First-principles data

formula & space group & case & functional & remark & result & experiment \\
\hline
Zn2SbPI2 & Pm & - & PBE0 & - & theoretical band gap 1.37 eV & - \\
Zr3GeO8 & P-43m & - & GGA-PBEsol & - & m$_e$* 2.05 m_0 & - \\
Pt$_3$Ni & - & thin film exposing the (100) face, ~8 Å thick, outermost Ni replaced by V & WC & - & WF 5.29 eV & - \\
Pt2Pd5 & C2/m & (001) surface, 12.2 Å film & HSE12s & - & density of states N(E) averaged over approximately E$_F$ ± 0.2 eV 1.097 states/eV per atom & - \\
SnZrS$_3$ & Pnma, #62 & point defect Pb$_{Zr}$, 1 out of 8 & r²SCAN0 & doubtful & theoretical width of the largest electronic gap close to E$_F$ 1.436 eV; theoretical E$_{LUMO}$ − E$_{HOMO}$ 1.436 eV & undoped SnZrS3 (Pnma): band gap 1.21 eV (powder, optical measurement) \\
AgSnSb & F-43m & - & GGA-PBEsol & - & lowest zone-centre optic mode frequency (negative when imaginary) 72.18 1/cm & - \\
CuGaOS & P2$_1$/c, #14 & (001)-oriented surface, t$_{film}$ = 8.8 Å & HSEsol & - & theoretical band gap 2.48 eV & - \\
ordered In$_{0.2}$Al$_{0.8}$P$_{0.8}$As$_{0.2}$ & R3m, #160 & neutral point defect V$_{As}$, simulation box of 40 atoms & r²SCAN & doubtful: the moment doesn't fit the electron count, so bands are partly filled on this k-mesh & net μ$_{spin}$ per cell 0.778 μB; maximum spin magnetic moment on a single atom 0.076 μB & - \\
TaCu$_2$Al & P4/mmm, #123 & neutral point defect Al$_{Cu}$, simulation box of 32 atoms & GGA-PBEsol & - & density of states N(E) averaged over approximately E$_F$ ± 0.4 eV 0.452 states/eV per atom & - \\
KTlAu2I4 & I222 & - & GGA-PBEsol & - & theoretical band gap 1.89 eV & - \\
Hf2Zr2S7Se & P3m1 & - & r²SCAN+D3(BJ) & - & unit cell dimension a 3.667 Å; c-axis length 23.59 Å & - \\
ordered In$_{0.6}$Ga$_{0.4}$P$_{0.4}$Sb$_{0.6}$ & R3m, #160 & (11-20)-oriented surface, t$_{film}$ = 4.3 Å & HISS+SOC & - & theoretical E$_g$^dir 2.234 eV & - \\
ZrPbO$_4$ & I4$_1$md, #109 & - & GGA-PBEsol & without LO-TO splitting & top zone-centre optical mode 717 1/cm & - \\
ordered In$_{0.25}$Ga$_{0.75}$As$_{0.75}$Sb$_{0.25}$ & Pm, #6 & neutral point defect V$_{As}$ (next to 3 Ga and 1 In), simulation box of 32 atoms & HSE & - & theoretical width of the largest electronic gap close to E$_F$ 0.207 eV; theoretical E$_{LUMO}$ − E$_{HOMO}$ 0.000 eV & - \\
Ti$_2$V$_3$Fe & R-3m, #166 & neutral point defect v$_{Ti}$, 24-atom host supercell, chemical potentials taken from the elemental phases & PET-OMat-S (machine-learned potential) & - & energy of formation 3.98 eV & - \\
theta-Al$_2$O$_3$ & C2/m, #12 & point defect H$_{O}$ (site 1 of 3), dopant: H, 8.33% & GGA-PBEsol & - & net μ$_{spin}$ per cell 1 μB; maximum spin magnetic moment on a single atom 0.080 μB & - \\
V4SbSe8 & I-4m2 & neutral V-on-Se antisite (7-fold site), 26-atom cell & TASK & doubtful: a label or description may not fit the structure that was computed & density of states N(E) averaged over approximately E$_F$ ± 0.4 eV 0.462 states/eV per atom; spin polarization near the Fermi level 76.43 %; net μ$_{spin}$ per cell 16.87 μB; maximum spin magnetic moment on a single atom 2.183 μB & - \\
hexagonal VB$_2$ & - & point defect Cl$_{B}$, 1 out of 16 & r²SCAN & - & energy of substitution 8.86 eV & - \\
Ba$_3$V$_2$O$_8$ & R-3m, #166 & point defect Hf$_{V}$, 1 out of 4 & GGA-PBEsol & - & net μ$_{spin}$ per cell 1 μB; maximum spin magnetic moment on a single atom 0.333 μB & - \\
KAgF$_4$ & I4/mcm, #140 & point defect O$_{F}$, dopant: O, 12.5% & GGA-PBEsol & - & net μ$_{spin}$ per cell 1 μB; maximum spin magnetic moment on a single atom 0.783 μB & - \\
AgBC$_4$N$_4$ & P-43m, #215 & point defect Hf$_{Ag}$, 1 out of 4 & GGA-PBEsol & - & theoretical width of the largest electronic gap close to E$_F$ 2.594 eV; theoretical E$_{LUMO}$ − E$_{HOMO}$ 0.000 eV & - \\
ordered InP$_{0.5}$As$_{0.5}$ & R3m, #160 & point defect Si$_{P}$ (site 1 of 4), 1 out of 12 & r²SCAN & - & energy of substitution 1.81 eV & - \\
Au$_3$In$_4$Sn$_2$ & I-4m2, #119 & (100)-oriented surface, t$_{film}$ = 7.0 Å & HSEsol & doubtful: the cell's symmetry or starting geometry may have kept it from a lower structure & WF 4.34 eV & - \\
ordered LaZn$_2$In$_{0.75}$Ga$_{0.25}$ & Fmm2, #42 & - & SevenNet-0 (machine-learned potential) & - & cell volume per atom 22.1 Å^3/atom & - \\